Calculated properties

Formula  Symmetry  Case  Method  Calculated band gap [eV]  lab value
PdCo2  P-3m1  +0.75% uniaxial strain along [0001]  DFT (PBE)  0.0  -
vacancy-ordered double perovskite cesium hexaiodoplatinate  -  -  r2SCAN meta-GGA  0.7  band gap = 1.3 eV (powder, experimental gap)
InLiF4  R-3m  -  HSE06@PBE  5.9  -
yttrium orthoaluminate  R32  +1% biaxial strain in the (0001) plane  PBE+D2  4.0  -
VTaO5  P21/m  +3.6% biaxial strain in the (001) plane  HSE06 hybrid DFT  3.1  -
NbTa2CN2  Imm2  -  DFT (PBE)  0.0  -
GaInPSb  R3m  +1.6% uniaxial strain along [0001]  revPBE+D3  0.0  -
RuTiBa2O6  I4/mmm  on the lattice of Sr2TiRuO6  DFT (PBEsol)  0.0  -